Task: estimate the SevenNet-l3i5 (machine-learned potential) result for rhombohedral NaCuNb$_{2}$O$_{6}$ (R3).
Answer: bulk modulus 132 GPa

Q: What does SevenNet-l3i5+D3(BJ) (machine-learned potential) give for hexagonal Be$_{2}$ScN$_{2}$Cl (P-6m2)?
A: The bulk modulus is 175 GPa.

Q: What does PET-OMAD-S (machine-learned potential) give for cubic B$_{4}$N$_{3}$P (P-43m)?
A: The bulk modulus is 280 GPa.

Q: What does EAM (force field) give for trigonal Co$_{9}$Cu$_{5}$ (P3m1)?
A: The bulk modulus is 154 GPa.

Q: What does PET-OMAD-S (machine-learned potential) give for cubic Rb$_{2}$TaNbO$_{6}$ (Fm-3m)?
A: The bulk modulus is 189 GPa.

Q: What does DFT (PBEsol) give for rock-salt TiN (Fm-3m)?
A: The bulk modulus is 299 GPa.
In experiments on it, the bulk modulus is 325 GPa (cubic).

Q: What does PET-OMAD-S+D3(BJ) (machine-learned potential) give for Y2ScAlN4 (P2/m)?
A: The bulk modulus is 188 GPa.

Q: What does SevenNet-l3i5 (machine-learned potential) give for Sr2HfPbO6 (P4/mmm)?
A: The bulk modulus is 132 GPa.

Q: What does DFT (PBEsol) give for rock-salt CdTe?
A: The bulk modulus is 56 GPa.
Experiment gives CdTe (Fm-3m) a bulk modulus of 68.7 GPa (6-coordinate, high-pressure phase).

Q: What does PET-OMat-S (machine-learned potential) give for trigonal Sn$_{2}$Si$_{6}$CGe$_{7}$ (P3m1)?
A: The bulk modulus is 67 GPa.

Q: What does DFT (PBE) give for 4H-Ge?
A: The bulk modulus is 59 GPa.
In experiments on Ge (Fd-3m), the bulk modulus is 75.8 GPa.

Task: estimate the DFT (PBEsol) result for cubic SrF$_{2}$ (Fm-3m).
Answer: bulk modulus 73 GPa
Experiment gives it a bulk modulus of 70 GPa (fluorite).

Q: What does DFT (LDA) give for RuFeTe4 (P2/m, #10)?
A: The bulk modulus is 123 GPa.

Q: What does PET-OMat-S (machine-learned potential) give for trigonal WTiAl$_{10}$ (P312)?
A: The bulk modulus is 106 GPa.

Q: What does DFT (PBE) give for ε-FeSi (P2$_{1}$3)?
A: The bulk modulus is 218 GPa.
In the lab, FeSi (P213) shows a bulk modulus of 160 GPa (B20, powder, neutron diffraction).

Task: estimate the DFT (PBEsol) result for In2GaP2As (I-4m2).
Answer: bulk modulus 67 GPa